Calculated properties

## RbCd$_{4}$P$_{2}$Sb (R$\bar{3}$m, rhombohedral), in the RbCd$_{4}$P$_{2}$As lattice
rev-vdW-DF2 results
density of states within about 0.2 eV of the Fermi level: 0.074 states/eV per atom

## ScAlPAs (Cm)
PBEsol results
lowest optical phonon at the zone centre (negative if imaginary): 43.05 cm⁻¹
mean electronic relative permittivity: 9.456
long-wavelength refractive index (mean over directions): 3.075

## CoNi2Cd3 (P4/mmm), on the lattice of CoNi2Ga3
PBEsol+SOC results
density of states within about 0.2 eV of the Fermi level: 0.604 states/eV per atom

## Y$_{6}$Zn$_{3}$HgIn$_{2}$ (I4mm, tetragonal)
PBEsol results
bulk modulus: 68 GPa

## BaRaCaSO$_{6}$ (F$\bar{4}$3m, cubic)
PET-MAD-S 1.6 (machine-learned potential) results
lowest optical phonon at the zone centre (negative if imaginary): 119.8 cm⁻¹

## La$_{2}$Pd$_{2}$GaAs (P$\bar{6}$m2, hexagonal)
r²SCAN results
density of states within about 0.2 eV of the Fermi level: 0.741 states/eV per atom
Drude plasma energy (mean over directions): 3.431 eV
Drude plasma energy (in the basal plane): 3.756 eV
Drude plasma energy (along c): 2.666 eV
resistivity times mean free path, ρλ (mean over directions): 17.71 10⁻¹⁶ Ω m²
resistivity times mean free path, ρλ (in the basal plane): 17.46 10⁻¹⁶ Ω m²

## Ca$_{2}$SnO$_{4}$ (calcium orthostannate) (Pbam, orthorhombic)
r²SCAN results
lattice constant a: 5.745 Å
lattice constant b: 9.713 Å
lattice constant c: 3.266 Å
density: 4.790 g/cm³
mean distance to the nearest neighbour: 2.154 Å
lab value: a = 5.75, b = 9.699, c = 3.266 Å (orthorhombic Pb2PtO4-type, powder XRD, on the paper's own axes)

## Na$_{2}$TlNbO$_{4}$ (I$\bar{4}$2m, tetragonal), under biaxial strain of -1% in the (001) plane
LDA results
energy relative to the unstrained cell: 0.859 meV/atom
mean in-plane stress, positive in tension: -0.892 GPa

## RbKZnSn (P2$_{1}$/m, monoclinic), under biaxial strain of +3.6% in the (001) plane
HSE06 results
longest distance from Rb to its first shell of neighbours: 4.567 Å
strain normal to the (001) plane: -3.891 %

## K6Cu2IBr3 (C2)
r²SCAN+D4 results
volume: 37.8 Å³/atom

## Hf3WO8 (Immm)
BLYP results
density of states within about 0.4 eV of the Fermi level: 0.515 states/eV per atom

## CaPtAl$_{3}$ (I4mm, tetragonal)
HSE06 results
bulk modulus: 84 GPa